Simulation summary

## CdTe2 in Pa-3, cubic, temperature: 900, bands: hse06, carriers: electrons, doping: 19
AMSET without the carriers' screening of phonons (r2SCAN's bands fitted to HSE06's, with spin-orbit coupling) results
AMSET electron drift mobility at T = 900 K: 13 cm² V⁻¹ s⁻¹
electron mobility μe at 900 K along the second-highest-mobility axis (AMSET): 13 cm² V⁻¹ s⁻¹
ratio of POP to total scattering rate for electrons in the pristine crystal at T = 900 K: 91 %
polar optical phonon scattering rate of electrons in the pure crystal at 900 K: 194.6 per ps
μe (n = 10¹⁹ cm⁻³, 900 K, AMSET): 12 cm² V⁻¹ s⁻¹
electrical conductivity σ calculated with AMSET for 10¹⁹ cm⁻³ electron doping at 900 K: 19 S/cm

## Y2VO4(AsO4) in I-4m2, tetragonal
Boltzmann equation in r2SCAN results
fractional contribution of intermode tunnelling to κph at T = 300 K from the phonon Boltzmann equation in r2SCAN: 4.23 %
anisotropy factor κ_lat(max)/κ_lat(min) at T = 300 K from the BTE with the r2SCAN meta-GGA: 1.40
worst-direction phonon thermal conductivity kph at 300 K (Boltzmann transport, r2SCAN): 8.47 W m-1 K-1
average phonon linewidth-to-frequency ratio at 300 K from the Boltzmann transport equation with r2SCAN: 1.63 %
orientationally averaged κ_lat at 300 K from r2SCAN: 9.6 W m-1 K-1

## (001) HgPdPt2S4 surface in P42/mmc, tetragonal
DFT (r2SCAN) results
surface energy γ: 0.38 J m⁻²

## CsLiBe2I3BrCl2 in C2, monoclinic
r2SCAN+rVV10 results
net magnetic moment μ: 0.00 Bohr magnetons per atom

## calcium metaborate in P21, monoclinic
DFT (r2SCAN) results
volume per atom: 9.0 Å³/atom
measured: CaB2O4 (Pccn): volume 10.35 Å³/atom (diffraction)

## titanium(III) oxide in Pnma, orthorhombic
r2SCAN+U results
volume per atom: 10.6 Å³/atom
measured: Ti2O3 (R-3c): volume 10.53 Å³/atom (diffraction)

## BaSrRuH6 in F-43m
DFT (r2SCAN) results
formation enthalpy: -0.67 eV/atom

## RbBaSb in P63/mmc, hexagonal
DFT (r2SCAN) results
formation enthalpy: -1.00 eV/atom

## TiV5C6 in C2/m, monoclinic
r2SCAN with the coupling to phonons results
electronic heat capacity coefficient γel (r2SCAN functional): 27.52 mJ/(mol K²)

## Sc2Mg14N3 in P-3m1, trigonal
DFT (PBEsol) results
modulus of rigidity (G): 31 GPa
elastic modulus: 77 GPa

## BaC in C2/m, monoclinic
DFT (r2SCAN) results
logarithmic average phonon frequency ω_log in r2SCAN: 13.2 meV
λ⟨ω²⟩ (r2SCAN): 337 meV²

## Tl4SnTe3 in I4/mcm, tetragonal
r2SCAN+rVV10 results
volume per atom: 31.7 Å³/atom
measured: volume 31.84 Å³/atom (diffraction)

## CaGeN2 in Pna21
r2SCAN, of the electrons alone, at long wavelengths results
birefringence Δn: 0.057
RI: 2.249

## (221) AgZn3 surface in Pm-3m, cubic
DFT (r2SCAN) results
surface energy γ: 0.80 J m⁻²

## Ba3Zn2Ga4 in Cmmm, orthorhombic, spin-orbit: if heavy
linear response in r2SCAN results
electron-phonon coupling parameter λel-ph: 0.62

## Zn2AuInSn2Te8 in P-4, temperature: 300
Boltzmann equation in r2SCAN+rVV10 results
mean κ_lat at T = 300 K obtained by solving the phonon Boltzmann equation with r2SCAN force constants: 0.94 W m-1 K-1
worst-direction phonon thermal conductivity kph at 300 K (Boltzmann transport, r2SCAN): 0.78 W m-1 K-1
anisotropy factor κ_lat(max)/κ_lat(min) at T = 300 K from the BTE with the r2SCAN meta-GGA: 1.30
average phonon linewidth-to-frequency ratio at 300 K from the Boltzmann transport equation with r2SCAN: 2.15 %
fractional contribution of intermode tunnelling to κph at T = 300 K from the phonon Boltzmann equation in r2SCAN: 8.79 %

## CdI2-type SiS2 in P-3m1
r2SCAN+D4 results
incompressibility: 45 GPa

## BaLa2Mn3Sn3 in P4/nmm, double counting: fixed, bands: r2scan, kelvin: 600, wavelength: 5000
r2SCAN+DMFT at 600 K with a fixed double counting results
PM-phase bandgap Eg in the DMFT calculation of optical spectra: 0.0 eV
reflectivity at 5000 nm (DMFT): 70 %
α_DMFT(λ = 5000 nm): 14.0 per μm
DMFT optical conductivity integrated up to 0.5 eV, normalized to the band-structure value: 50 %
α_sol (flat surface, DMFT): 54 %
T_vis of a 10 nm metal film from DMFT: 33 %

## half-Heusler FeTiTe
hybrid DFT (HSE06) results
calculated Eg (direct): 2.63 eV

## (001) Cu2Be9SnTe12 surface in P-42m, tetragonal
DFT (r2SCAN) results
surface energy γ: 0.41 J m⁻²

## (110) BeSi4S9 surface in P42/mnm, tetragonal
DFT (r2SCAN) results
surface energy γ: 0.16 J m⁻²

## WTe7O24 in P-1, triclinic
hybrid DFT (HSE06) results
calculated energy band gap: 3.18 eV

## FeVO4 in C2/m
derived from Berry phases for the Born charges (r2SCAN+U) results
largest principal component of the Born dynamical charge on vanadium: 7.73 e

## Cu2ZnSiSe4 in I-4, temperature: 300, mass of: Si, mass: 72.6
Boltzmann equation in r2SCAN, with Si's mass set to 72.6 results
κl,avg (300 K, BTE, r2SCAN, mass of one element modified): 5.41 W m-1 K-1
maximum directional κL at 300 K from the r2SCAN phonon Boltzmann transport equation with one element's mass modified: 5.57 W m-1 K-1
lattice thermal conductivity along the least conductive direction at 300 K (BTE, r2SCAN, one element's atomic mass modified): 5.33 W m-1 K-1
ratio of maximum to minimum directional lattice thermal conductivity at 300 K from the Boltzmann transport equation with r2SCAN and an altered atomic mass for one element: 1.05
mean phonon thermal conductivity of the isotopically pure crystal at 300 K from the Boltzmann transport equation in r2SCAN, with the mass of one element altered: 5.45 W m-1 K-1
mean relative phonon linewidth at 300 K (BTE, r2SCAN, one element's mass changed): 2.33 %